1. 2H-SnS2 in P-3m1, uniaxially strained by +2% along [1-100]: PBEsol+D3 (remark: without LO-TO splitting) highest optical phonon frequency at Γ 333 cm-1; vs observed: unstrained SnS2 (P-3m1): highest zone-centre phonon 339 cm⁻¹ (single crystal, room-temperature far-infrared reflectivity)
2. wurtzite BP in P63mc, biaxially strained by +0.5% in the (0001) plane: SCAN (remark: without LO-TO splitting) highest optical phonon frequency at Γ 811 cm-1; vs observed: unstrained BP (zinc blende, F-43m): highest zone-centre phonon 794 cm⁻¹ (300 K, Raman scattering)
3. B2 AlNi, biaxially strained by +3% in the (111) plane: EAM (force field) (remark: without LO-TO splitting) highest optical phonon frequency at Γ 335 cm-1
4. ordered YMg1.5Cd2.5 in Amm2: PET-OMat-S (machine-learned potential) (remark: without LO-TO splitting) highest optical phonon frequency at Γ 317 cm-1
5. InGaO3 in R32, biaxially strained by -2.25% in the (10-10) plane: GGA-PBE (remark: without LO-TO splitting) highest optical phonon frequency at Γ 628 cm-1
6. Li6MgCl8 in Fm-3m: DFT-LDA (remark: without LO-TO splitting) highest optical phonon frequency at Γ 420 cm-1
7. SrMgCuP2 in P3m1: GGA-PBE (remark: without LO-TO splitting) highest optical phonon frequency at Γ 365 cm-1
8. PdPt in P4/mmm, at the lattice parameters of NiPt: SevenNet-0 (machine-learned potential) (remark: without LO-TO splitting) highest optical phonon frequency at Γ 240 cm-1